crystal; space group; system; method; remark; result; expt.
ThCr2Si2-type SrCo2Si2; I4/mmm; -; HSE06; -; volume 16 Å3/atom; -
NbMo2Pt; Ama2; -; HSE06; -; calculated bandgap 0.0 eV; -
NaICl2; C2/c; -1% biaxial strain in the (001) plane; HSE06; without LO-TO splitting; maximum zone-center phonon frequency (no LO-TO splitting) 272 cm⁻¹; -
In5Al3As4Sb4; R3m; -; PET-OMat-S (machine-learned potential); -; "elastic stiffness coefficient c44 21.12 GPa; Poisson's ratio νH in the Hill approximation 0.281; Vickers hardness predicted by an empirical model 3.561 GPa; longitudinal wave velocity of the polycrystalline aggregate 3.978 km/s; transverse wave speed cT in a polycrystalline solid 2.196 km/s; elastic Debye temperature θD 232.9 K"; -
HgZn5S6; P3m1; -; PET-MAD-S 1.6+D3(BJ) (machine-learned potential); -; "shear modulus (VRH average) 28.30 GPa; isotropic Young's modulus in the Voigt–Reuss–Hill (VRH) scheme 75.27 GPa; elastic stiffness coefficient c11 110.8 GPa; elastic stiffness coefficient c12 56.66 GPa; elastic stiffness coefficient c13 47.22 GPa; elastic stiffness coefficient c33 140.9 GPa"; -
Sr2RuH6; Fm-3m; +3% (001) biaxial strain; HSE06; -; calculated lowest direct band-gap energy E_dir 3.614 eV; -
RbIr2As2; I4/mmm; -; HSEsol; -; volume 22 Å3/atom; -
Cu2HfSTe2; C2/m; -; HISS+SOC; -; calculated lowest direct band-gap energy E_dir 1.373 eV; -
LiCuH; P4/mmm; -; BEEF-vdW; -; bulk elastic modulus 58 GPa; -
TiMo6; R-3m; -; HSE06; -; lowest zone-center optical phonon frequency (negative if imaginary) 182.5 cm⁻¹; -
WMo3S6Te2; P3m1; -1.2% (0001) biaxial strain; r2SCAN+rVV10; -; strain perpendicular to the (0001) plane 0.534 %; -
Cd3HgS3Se; P3m1; -; PBEsol; -; bulk elastic modulus 58 GPa; -
LiYPtSi; F-43m; -; r2SCAN-L; -; heat of formation -0.8 eV atom⁻¹; -
Rb2PdCl3Br; Amm2; -; r2SCAN; -; highest phonon frequency at q = 0 for the cell used in the calculation 315.4 cm⁻¹; -
Ge5S2Se6Te2; P3m1; -; optB88-vdW; -; calculated bandgap 0.0 eV; -
3R-MoSe2; -; -; HSE06+D3; -; lowest zone-center optical phonon frequency (negative if imaginary) 177.8 cm⁻¹; -
HgCd3O4; Pmmm; uniaxial strain ∥ [010]: +3%; BEEF-vdW; -; calculated bandgap 0.0 eV; -
B2 RhGa; Pm-3m; -; PBEsol; -; "EPC constant λ 0.245; electronic mean free path at T = 300 K 14.17 nm"; -
CsCd2BO3Cl2; R32; -; PBEsol; -; "elastic stiffness coefficient c33 20.71 GPa; elastic stiffness coefficient c44 4.10 GPa; highest phonon frequency at q = 0 for the cell used in the calculation 1221 cm⁻¹; Poisson's ratio νH in the Hill approximation 0.350; longitudinal wave velocity of the polycrystalline aggregate 3.210 km/s; transverse wave speed cT in a polycrystalline solid 1.540 km/s"; -
La3Tl2; Immm; -; PET-OMAD-S (machine-learned potential); -; volume 31 Å3/atom; -
Hg2As3Br; C2/c; -; PBEsol; -; volume 25 Å3/atom; -
scheelite-type ScVO4; I41/a; +1.5% biaxial strain in the (001) plane, other dimensions held; evGW0@r2SCAN; -; calculated bandgap 4.5 eV; unstrained ScVO4 (I41/amd): optical gap = 3.49 eV (77 K, lowest band of the luminescence excitation spectrum)
GaPTe2Se2; P1; -; PET-OMAD-S (machine-learned potential); doubtful: it relaxed to a cell whose proportions differ from the given one's by over 8%; volume 28 Å3/atom; -
TiMoCo6; P4/mmm; at the lattice parameters of TiMoRu6; LDA; -; "D(E) averaged from about 0.2 eV below to about 0.2 eV above EF 1.217 states/eV per atom; DOS spin polarization near EF -69.35 %; largest atomic spin magnetic moment 0.941 Bohr magnetons"; -
KLi2PS4; I-42m; -; r2SCAN; -; effective mass of electrons 0.61 m_0; -
Zr3CN2; Cm; -; r2SCAN; -; ⟨dNN⟩ (Zr site, 6-fold coordination) 2.342 Å; -
La3FeBi; R3m; -; r2SCAN; doubtful; lowest zone-center optical phonon frequency (negative if imaginary) -51.48 cm⁻¹; -
InScAl3N5; R3m; -; PBEsol; -; volume 12 Å3/atom; -
IrGe; Pnma; -; r2SCAN; -; D(E) averaged from about 0.4 eV below to about 0.4 eV above EF 0.481 states/eV per atom; -
HgCd3S4; R3m; -; r2SCAN; doubtful; "direction-averaged optical dielectric constant 6.414; directionally averaged long-wavelength refractive index 2.533"; -
inverse perovskite Ti3InN; -; -; r2SCAN; without LO-TO splitting; maximum zone-center phonon frequency (no LO-TO splitting) 580 cm⁻¹; -
Zr3N2; R-3m; -; PBEsol; -; volume 14 Å3/atom; -